Calculated properties

Within HSE06+D3, sulfur [Cmme] (under 4 GPa pressure) is found to have a lattice parameter a of 3.749 Å, a unit-cell edge length b of 9.160 Å, a c lattice constant of 4.790 Å, a mass density of 2.590 g/cm^3, a mean distance to the closest neighbouring atom of 1.853 Å and a shortest S nearest-neighbour distance of 1.853 Å. Measurements on S (rhombic, Fddd) at ambient pressure find a density of 2.08 g/cm³.
ordered ScAl₀.₂₅Ga₀.₇₅ [Cm] (under 10 GPa pressure) was studied in r²SCAN, where its lattice parameter a equals 6.768 Å, its unit-cell edge length b equals 8.075 Å, its c lattice constant equals 5.447 Å, its mass density equals 4.868 g/cm^3, its mean distance to the closest neighbouring atom equals 2.658 Å and its shortest Al nearest-neighbour distance equals 2.548 Å.
L12 titanium trialuminide was studied in r²SCAN, where its lattice parameter a equals 3.954 Å, its mass density equals 3.459 g/cm^3, its mean distance to the closest neighbouring atom equals 2.796 Å and its avg. distance from Ti to its 12 NNs equals 2.796 Å. Experiment gives TiAl3 (Pm-3m) a = 3.972 Å (metastable L1_2, AuCu3 type, made by splat cooling). Experiment gives TiAl3 (I4/mmm) a density of 3.36 g/cm³.
pyrite-type zinc peroxide was studied in HSE, where its lattice parameter a equals 4.885 Å, its mass density equals 5.548 g/cm^3, its mean distance to the closest neighbouring atom equals 1.670 Å, its shortest O nearest-neighbour distance equals 1.451 Å and its maximum distance from O to its first-shell neighbors equals 1.451 Å. Experimentally, it has a = 4.871 Å (cubic, X-ray diffraction) and a density of 5.5 g/cm³ (298 K).
Mn₃ZnS₂Te₂ [Pm] was studied in HSE, where its lattice parameter a equals 7.230 Å, its unit-cell edge length b equals 4.216 Å, its c lattice constant equals 13.97 Å, its mass density equals 4.357 g/cm^3, its mean distance to the closest neighbouring atom equals 2.481 Å and its conventional unit cell angle β equals 100.5 degrees.
Within r²SCAN, MgHg₄STe₄ [I-4m2] (-0.75% equibiaxial strain in (001)) is found to have a lattice parameter a of 4.534 Å, a c lattice constant of 32.08 Å, a mass density of 6.896 g/cm^3, a mean distance to the closest neighbouring atom of 2.753 Å, a shortest Te nearest-neighbour distance of 2.785 Å and a maximum distance from Te to its first-shell neighbors of 2.838 Å.
AgZnAsO₄ [I-4] was studied in r²SCAN, where its lattice parameter a equals 5.047 Å, its c lattice constant equals 8.008 Å, its mass density equals 5.083 g/cm^3 and its mean distance to the closest neighbouring atom equals 1.829 Å.
the magnesium yttrium gallium silicide Mg₂Y₆Ga₃Si [I4mm] was studied in r²SCAN, where its lattice parameter a equals 5.138 Å, its c lattice constant equals 21.77 Å, its mass density equals 4.733 g/cm^3, its mean distance to the closest neighbouring atom equals 3.096 Å, its shortest Y nearest-neighbour distance equals 3.044 Å and its maximum distance from Y to its first-shell neighbors equals 3.633 Å.
Within r²SCAN, SnGe2SiO8 [Immm] is found to have a lattice parameter a of 5.832 Å, a unit-cell edge length b of 6.238 Å, a c lattice constant of 6.378 Å, a mass density of 6.011 g/cm^3 and a mean distance to the closest neighbouring atom of 1.846 Å.
delafossite copper aluminum oxide [R-3m] was studied in r²SCAN, where its lattice parameter a equals 2.845 Å, its c lattice constant equals 16.94 Å, its mass density equals 5.140 g/cm^3, its mean distance to the closest neighbouring atom equals 1.872 Å and its avg. distance from O to its 4 NNs equals 1.893 Å. In the lab, it shows a = 2.852, c = 16.83 Å (delafossite, powder X-ray diffraction) and a density of 5.104 g/cm³ (rhombohedral, X-ray).
hcp Rh [P63/mmc] (at 8 GPa) was studied in r²SCAN, where its lattice parameter a equals 2.679 Å, its c lattice constant equals 4.313 Å, its mass density equals 12.75 g/cm^3, its mean distance to the closest neighbouring atom equals 2.654 Å, its shortest Rh nearest-neighbour distance equals 2.654 Å and its maximum distance from Rh to its first-shell neighbors equals 2.679 Å. As measured, Rh (Fm-3m) at ambient pressure has a density of 12.44 g/cm³ (at STP).
Within r²SCAN, C49 zirconium disilicide is found to have a lattice parameter a of 3.690 Å, a unit-cell edge length b of 14.86 Å, a c lattice constant of 3.666 Å, a mass density of 4.871 g/cm^3, a mean distance to the closest neighbouring atom of 2.571 Å and a shortest Zr nearest-neighbour distance of 2.723 Å. In the lab, it shows a = 3.706, b = 14.735, c = 3.672 Å (diffraction, on the paper's own axes) and a density of 4.88 g/cm³ (orthorhombic, theoretical density).
Within HSE, TiGeO₄ [I-4m2] (-3% equibiaxial strain in (001)) is found to have a lattice parameter a of 3.582 Å, a c lattice constant of 9.978 Å, a mass density of 4.787 g/cm^3, a mean distance to the closest neighbouring atom of 1.863 Å, a shortest Ge nearest-neighbour distance of 1.847 Å and a maximum distance from Ge to its first-shell neighbors of 1.924 Å.
Within r²SCAN, intermetallic MgSc₂Ta [Cmmm] is found to have a lattice parameter a of 4.071 Å, a unit-cell edge length b of 4.451 Å, a c lattice constant of 9.657 Å, a mass density of 5.601 g/cm^3 and a mean distance to the closest neighbouring atom of 3.004 Å.
Within r²SCAN, weberite-type La₃TaO₇ (under uniaxial strain of -1% in the [010] direction) is found to have a lattice parameter a of 11.24 Å, a unit-cell edge length b of 7.503 Å, a c lattice constant of 7.781 Å, a mass density of 7.185 g/cm^3, a mean distance to the closest neighbouring atom of 2.156 Å and a shortest Ta nearest-neighbour distance of 1.990 Å.
Within r²SCAN+D3(BJ), InSbSe₃ [Cmc2₁] (under uniaxial strain of +3% in the [100] direction) is found to have a lattice parameter a of 4.070 Å, a unit-cell edge length b of 19.55 Å, a c lattice constant of 6.733 Å, a mass density of 5.870 g/cm^3, a mean distance to the closest neighbouring atom of 2.731 Å and a shortest Se nearest-neighbour distance of 2.667 Å. As measured, unstrained InSbSe3 (α, orthorhombic) has a density of 6.07 g/cm³.
VTaCN [P-6m2] was studied in r²SCAN, where its lattice parameter a equals 3.535 Å, its c lattice constant equals 4.270 Å, its mass density equals 9.268 g/cm^3 and its mean distance to the closest neighbouring atom equals 2.041 Å.
Within r²SCAN, intermetallic Ba₂Au [P-3m1] is found to have a lattice parameter a of 4.766 Å, a c lattice constant of 7.702 Å, a mass density of 5.168 g/cm^3, a mean distance to the closest neighbouring atom of 3.270 Å, a shortest Au nearest-neighbour distance of 3.270 Å and a maximum distance from Au to its first-shell neighbors of 3.270 Å.
Nb5In3 [Cmmm] was studied in r²SCAN, where its lattice parameter a equals 8.991 Å, its unit-cell edge length b equals 9.000 Å, its c lattice constant equals 3.778 Å, its mass density equals 8.790 g/cm^3 and its mean distance to the closest neighbouring atom equals 2.915 Å.
GeSiCSn [P-4m2] was studied in r²SCAN, where its lattice parameter a equals 3.684 Å, its c lattice constant equals 10.75 Å, its mass density equals 5.269 g/cm^3 and its mean distance to the closest neighbouring atom equals 2.214 Å.
Within GGA-PBEsol, YTaGe [P4/nmm] is found to have a lattice parameter a of 3.992 Å, a c lattice constant of 7.721 Å, a mass density of 9.244 g/cm^3 and a mean distance to the closest neighbouring atom of 2.819 Å.
Within r²SCAN, CuAu-I ordered In₀.₅Ga₀.₅As (under uniaxial strain of +3% in the [001] direction) is found to have a lattice parameter a of 4.115 Å, a c lattice constant of 6.096 Å, a mass density of 5.379 g/cm^3, a mean distance to the closest neighbouring atom of 2.527 Å, a shortest In nearest-neighbour distance of 2.633 Å and a maximum distance from In to its first-shell neighbors of 2.633 Å.
Within r²SCAN+rVV10, CoTeI [Pmmn] is found to have a lattice parameter a of 3.772 Å, a unit-cell edge length b of 5.054 Å, a c lattice constant of 8.269 Å, a mass density of 6.604 g/cm^3, a mean distance to the closest neighbouring atom of 2.549 Å and a shortest Co nearest-neighbour distance of 2.528 Å.
Within HSE, wurtz-stannite Ag₂CdSiS₄ (+0.8% equibiaxial strain in (010)) is found to have a lattice parameter a of 7.757 Å, a unit-cell edge length b of 7.016 Å, a c lattice constant of 6.665 Å, a mass density of 4.436 g/cm^3, a mean distance to the closest neighbouring atom of 2.289 Å and a shortest Ag nearest-neighbour distance of 2.550 Å. In the lab, Ag2CdSiS4 (Pmn21) shows a = 7.957 Å (single crystal, 294 K, single-crystal X-ray diffraction, on the paper's own axes).